Simulation summary

OFR2 run on Ta5Te2 (tantalum telluride) (I4/mmm) (remark: doubtful: it includes the strain energy of another functional's geometry) finished: formation energy = -0.20 eV per atom
r2SCAN meta-GGA run on La2Pt3Cd3 intermetallic (Amm2) finished: density = 10.86 g/cm³, mean distance to the nearest neighbour = 2.906 Å, lattice constant a = 4.630 Å, lattice constant b = 6.030 Å, lattice constant c = 13.15 Å, mean distance from the Cd site to its first shell of neighbours = 2.998 Å
r²SCAN+SOC run on Ag5Zn4Al (P4/mmm) finished: volume = 15.6 Å³ per atom
SG4 run on Ca3Au2Cd2Sb4 (calcium gold cadmium antimonide) (P-3m1) finished: volume = 26.0 Å³ per atom
OFR2 run on NaMoW2Se3 (sodium molybdenum tungsten selenide) (P21/m) (remark: doubtful: it includes the strain energy of another functional's geometry) finished: formation energy = -0.55 eV per atom
PET-MAD-S 1.6+D3(BJ) (machine-learned potential) run on Ga2Te3 (gallium telluride) (I41md) finished: volume = 34.2 Å³ per atom
HSE06+D3 run on C14H24Si2 (C2/m), pressure: 0.5 GPa finished: computed band gap = 5.67 eV
GGA-PBEsol run on ordered CuGa0.5Al0.5O2 (P-3m1) finished: elastic constant C33 = 539.1 GPa, elastic constant C44 = 33.55 GPa, Poisson's ratio (Hill average) = 0.321, longitudinal speed of sound in a polycrystal = 6.846 km/s, transverse speed of sound in a polycrystal = 3.514 km/s, elastic Debye temperature = 536.3 K
LAK run on Yb2O2S (P-3m1), at 3 GPa finished: volume = 15.4 Å³ per atom
r2SCAN meta-GGA run on NbW8 intermetallic (I4/mmm), biaxially strained by +3% in the (001) plane finished: volume = 16.8 Å³ per atom
HSE06 hybrid DFT run on Ag3AsS4 (Pmn21), +1% biaxial strain in the (100) plane finished: longest distance from Ag to its first shell of neighbours = 2.608 Å, strain normal to the (100) plane = -1.126 %
PET-MAD-S 1.6 (machine-learned potential) run on CdSnMg2Te4 (cadmium tin magnesium telluride) (I-4) finished: bulk modulus = 34 GPa
r²SCAN+D3(BJ) run on InSbS (C2/m) finished: hole mass (harmonic mean over directions) = 0.589 m_e, shear modulus (Hill average) = 11.06 GPa, Young's modulus (Hill average) = 27.73 GPa, Poisson's ratio (Hill average) = 0.254
MEAM (force field) run on MnFe3Co3 intermetallic (Fmm2) finished: volume = 11.5 Å³ per atom
r2SCAN meta-GGA run on SrGaSiH (P3m1), +1.2% biaxial strain in the (10-10) plane (remark: without LO-TO splitting) finished: highest zone-center phonon frequency = 1152 cm⁻¹
r²SCAN+D3(BJ) run on C7H5P (Pc), +1% axial strain along [010] at fixed cross-section (remark: doubtful) finished: hole mass (harmonic mean over directions) = 2.540 m_e
HSE06 hybrid DFT run on rhombohedral V2O3 (remark: doubtful) finished: computed band gap = 0.71 eV [experimental value: V2O3 (monoclinic, C2/c): optical gap = 0.66 eV (low-temperature insulating phase)]
GGA-PBEsol run on Sr3As2 (strontium arsenide) (P-3m1) finished: lattice constant a = 5.213 Å, lattice constant c = 6.729 Å, density = 4.327 g/cm³, mean distance to the nearest neighbour = 3.135 Å, shortest distance from Sr to another atom = 3.084 Å
GGA-PBEsol run on NaBa2O6Cl (Fm-3m) finished: computed smallest direct gap = 0.879 eV
PET-OMat-S (machine-learned potential) run on tetragonal Pt2Si, biaxially strained by +3.6% in the (100) plane finished: volume = 16.1 Å³ per atom [experimental value: unstrained Pt2Si (I4/mmm): volume = 15.49 Å³/atom (diffraction)]
GGA-PBEsol run on AlB2-type CrB2 (P6/mmm) finished: lattice constant a = 2.959 Å, density = 5.523 g/cm³, mean distance to the nearest neighbour = 1.888 Å [experimental value: a = 2.969, c = 3.066 Å (θ, AlB2 type), density = 5.22 g/cm³ (pycnometry)]
SevenNet-l3i5 (machine-learned potential) run on NaSr2O2I (R-3m) finished: formation energy = -2.06 eV per atom
r2SCAN meta-GGA run on CaMgCo2Si2 (calcium magnesium cobalt silicide) (P-3m1) finished: volume = 16.1 Å³ per atom
HSE06 hybrid DFT run on SrLa2SnO6 (strontium lanthanum tin oxide) (R3), 67% unlike-species pairs, R3 ordering (remark: doubtful: a label or description may not fit the structure that was computed) finished: energy relative to the R3 order with 71% unlike pairs = -5.386 meV/atom